DFT (r2SCAN) gives rhombohedral Mg₂Al₃CrS₈ (space group No. 166) a maximum local moment m_max of 2.77 Bohr magnetons, a saturation magnetization of 0.00 T and an energetic preference for ferromagnetism over the lowest-lying alternative ordering of -5 meV per magnetic atom.

r²SCAN+U+rVV10 gives monoclinic MnBr₄ (space group No. 15) a maximum local moment m_max of 3.67 Bohr magnetons, a saturation magnetization of 0.26 T, an unsigned degree of spin polarisation at E_F of 95 % and an energetic preference for ferromagnetism over the lowest-lying alternative ordering of 23 meV per magnetic atom.

r²SCAN+U+rVV10 predicts that cubic Cs₂KMoBr₆ (space group No. 225) has a maximum local moment m_max of 2.30 Bohr magnetons, a saturation magnetization of 0.00 T and an energetic preference for ferromagnetism over the lowest-lying alternative ordering of -2 meV per magnetic atom.

DFT (r2SCAN) gives YTiP (space group I4/mmm) (remark: the magnetic order is undecided) a maximum local moment m_max of 0.47 Bohr magnetons, a saturation magnetization of 0.04 T, an unsigned degree of spin polarisation at E_F of 0.00 % and an energetic preference for ferromagnetism over the lowest-lying alternative ordering of 2 meV per magnetic atom.

DFT (r2SCAN) gives orthorhombic FeCo₃Ge (space group No. 63) a maximum local moment m_max of 3.02 Bohr magnetons, a saturation magnetization of 1.54 T, an unsigned degree of spin polarisation at E_F of 35 % and an energetic preference for ferromagnetism over the lowest-lying alternative ordering of 116 meV per magnetic atom.

DFT (r2SCAN) predicts that RbCuMnS2 (space group I-4m2) has a maximum local moment m_max of 3.97 Bohr magnetons, a saturation magnetization of 0.00 T and an energetic preference for ferromagnetism over the lowest-lying alternative ordering of -156 meV per magnetic atom.

DFT (r2SCAN) gives tetragonal Hf₄NiIr (space group No. 97) (remark: the magnetic order is undecided) a maximum local moment m_max of 0.08 Bohr magnetons, a saturation magnetization of 0.05 T and an unsigned degree of spin polarisation at E_F of 5 %.

DFT (r2SCAN) predicts that tetragonal Nd₂NiO₄ (space group No. 138) (remark: 4f moments left out) has a maximum local moment m_max of 1.52 Bohr magnetons, a saturation magnetization of 0.00 T and an energetic preference for ferromagnetism over the lowest-lying alternative ordering of -182 meV per magnetic atom. As measured, it has an ordered moment of 3.2 μB (for Nd, at 1.5 K, by neutron diffraction, on a polycrystal).

r²SCAN+U predicts that monoclinic CaLaCrTiO₆ (space group No. 4) has a maximum local moment m_max of 2.35 Bohr magnetons, a saturation magnetization of 0.00 T and an energetic preference for ferromagnetism over the lowest-lying alternative ordering of -55 meV per magnetic atom.

DFT (r2SCAN) gives rhombohedral AlCrO₃ (space group No. 148) a maximum local moment m_max of 2.38 Bohr magnetons, a saturation magnetization of 0.00 T and an energetic preference for ferromagnetism over the lowest-lying alternative ordering of -97 meV per magnetic atom.

DFT (r2SCAN) predicts that tetragonal Ca₂Co₄Ge₃P (space group No. 99) (remark: the magnetic order is undecided) has a maximum local moment m_max of 0.57 Bohr magnetons, a saturation magnetization of 0.07 T, an unsigned degree of spin polarisation at E_F of 19 % and an energetic preference for ferromagnetism over the lowest-lying alternative ordering of 1 meV per magnetic atom.

DFT (r2SCAN) gives orthorhombic triiron boride a maximum local moment m_max of 2.67 Bohr magnetons, a saturation magnetization of 2.10 T, an unsigned degree of spin polarisation at E_F of 22 % and an energetic preference for ferromagnetism over the lowest-lying alternative ordering of 220 meV per magnetic atom. Experimentally, Fe3B (tetragonal, I-4) has a saturation magnetisation of 1.62 T (298 K).